Q: What does PET-OMat-S (machine-learned potential) give for Ni₂LaP₂(100) (space group I4/mmm) (film thickness 4.0 Å)?
A: The surface energy is 1.18 J/m².

Task: estimate the HSE06@PBE result for a sulfur dopant on a selenium site (SSe) in La₂O₂Se (lanthanum oxyselenide) (space group P-3m1) (1 of 6 replaced).
Answer: calculated widest gap near the Fermi level 3.559 eV and calculated gap between filled and empty levels 3.559 eV

Q: What does DFT (PBE) give for Al₄ZnMgO₈ (space group F-43m)?
A: The energy of mixing from MgAl2O4 and ZnAl2O4 in the Fd-3m structure is -1.649 meV/atom.

Task: estimate the DFT (PBE) result for a neutral vacancy on the nickel sublattice (VNi) in ordered NiAs₀.₅Sb₀.₅ (space group P-6m2) (32-site supercell).
Answer: mean outward shift of the defect site's first shell of neighbours -0.039 Å and largest shift of a host atom 0.196 Å

Task: estimate the DFT (PBEsol) result for the (100) facet of MgSiO₃ (magnesium metasilicate) (space group C2/m) (film thickness 10.3 Å).
Answer: ionization energy 6.54 eV

Task: estimate the PBEsol+D3 result for a neutral vacancy on the oxygen sublattice (VO) (next to 1 O, 2 Si and 1 Sn) in ordered Sn₀.₂₅Si₀.₇₅O₂ (space group Cmmm) (relative to the pure elements, supercell of 24 atoms) (remark: doubtful: it includes the strain energy of another functional's geometry).
Answer: formation energy 4.11 eV

Task: estimate the DFT (PBE) result for ordered Cs₀.₆K₀.₄Cl(110) (space group P4/mmm) (film thickness 5.7 Å).
Answer: surface energy 0.14 J/m²

Task: estimate the HSE06@PBE result for Sb₂SeTe₂ (space group R3m).
Answer: calculated widest gap near the Fermi level 0.236 eV and calculated gap between filled and empty levels 0.236 eV
In experiments on Sb2SeTe2 (R-3m), the band gap is 0.34 eV (296 K, optical transmission).

Q: What does DFT (PBE) give for SnPbSr₃Ba₃O₂ (space group P-4m2) (remark: doubtful: it includes the strain energy of another functional's geometry)?
A: The energy of mixing from Sr6PbSnO2 and Ba6PbSnO2 in the P4/mmm structure is 16.21 meV/atom.

Q: What does rev-vdW-DF2 give for a neutral molybdenum interstitial (Moᵢ) in ordered MoS₀.₇₅Te₁.₂₅ (space group Pm) (24-site supercell) (remark: doubtful: the moment doesn't fit the electron count, so bands are partly filled on this k-mesh)?
A: The net spin moment of the cell is 1.781 μB and the largest spin moment on one atom is 0.928 μB.

Q: What does DFT (PBEsol) give for the (10-10) surface of Co3Cu3Al2 (space group R-3m) (3.5 Å film)?
A: The density of states within about 0.2 eV of the Fermi level is 0.764 states/eV per atom, the spin polarisation near the Fermi level is -36.62 % and the largest spin moment on one atom is 1.418 μB.

Q: What does DFT (PBEsol) give for a neutral vacancy on the sulfur sublattice (VS) in Hf₂N₂S (space group Immm) (25-site supercell)?
A: The mean outward shift of the defect site's first shell of neighbours is -0.001 Å and the largest shift of a host atom is 0.102 Å.